Simulation summary

Formula  Space group  System  Theory  Remark  Result  experiment
In2GaAlP4  P3m1  -  DFT-LDA  -  calculated smallest direct gap 0.517 eV  -
Au2SrSnO4  P-3m1, No. 164  -  DFT-LDA  doubtful: the average over energy may be far from the value at the Fermi level itself, and can even change the other way  density of states within about 0.2 eV of the Fermi level 0.663 states/eV per atom  -
Sc5Mn2B7  Cmmm, No. 65  -  DFT (PBE)  -  largest spin moment on one atom 0.640 μB  -
rocksalt PbSe  -  -  MACE-MPA-0 (machine-learned potential)  -  longitudinal speed of sound in a polycrystal 3.047 km/s; transverse speed of sound in a polycrystal 1.673 km/s; elastic Debye temperature 178.3 K  longitudinal speed of sound = 3200 m/s (300 K, ultrasonic pulse-echo), transverse speed of sound = 1750 m/s, or 1.75 km/s (300 K, ultrasonic pulse-echo), Debye temperature = 141 K (rock-salt)
Hf2ZrTiO8  I-42m  -  PET-OMAD-S (machine-learned potential)  -  volume 11 Å³ per atom  -
cubic perovskite SrTiO3  -  (111) plane strained biaxially by -3%  r2SCAN meta-GGA  -  hole mass (harmonic mean over directions) 1.141 m_e; energy relative to the unstrained cell 27.91 meV/atom; mean in-plane stress, positive in tension -12.98 GPa  -
HfWS5  I4mm, No. 107  3 GPa  DFT (PBE)  -  change in volume -6.239 %  -
SnGe5  P3m1, No. 156  6 GPa  GFN1-xTB (tight binding)  -  volume 24 Å³ per atom  -
Si3C5  P-43m, No. 215  -  DFT (PBEsol)  -  formation energy 0.2 eV per atom  -
LiH  Fm-3m, No. 225  -  DFT (PBE)  -  static dielectric constant 15  static permittivity = 12.9 (298 K, 7Li isotope)
WS2  P63/mmc  -1% uniaxial strain along [11-20]  PBE+D3(BJ)  -  lattice constant c 12.16 Å; density 7.926 g/cm³; mean distance to the nearest neighbour 2.402 Å; shortest distance from W to its first shell of neighbours 2.402 Å; longest distance from W to its first shell of neighbours 2.410 Å; mean transverse strain 0.165 %  unstrained WS2 (C7, P63/mmc): density = 7.5 g/cm³; unstrained WS2 (tungstenite, P63/mmc): a = 3.154, c = 12.362 Å
ordered Sn1.25Ge0.75C  P3m1, No. 156  -  MACE-MPA-0 (machine-learned potential)  -  bulk modulus 66 GPa  -
β-SnTe  -  (001) plane strained biaxially by -1.5%  r2SCAN meta-GGA  -  volume 31 Å³ per atom  unstrained SnTe (Fm-3m): volume = 31.11 Å³/atom (diffraction)
AuGaCl4  C2/m, No. 12  0.5 GPa  PBE+D3(BJ)  -  longest distance from Cl to its first shell of neighbours 2.434 Å; change in volume -3.016 %  -
BaSnTi2O6  P4mm, No. 99  -  SevenNet-0+D3(BJ) (machine-learned potential)  doubtful: it relaxed to a cell whose proportions differ from the given one's by over 8%  lowest optical phonon at the zone centre (negative if imaginary) -110.8 cm⁻¹  -
In3Cu5O4  C2/m, No. 12  -  r2SCAN meta-GGA  -  density of states within about 0.4 eV of the Fermi level 0.079 states/eV per atom  -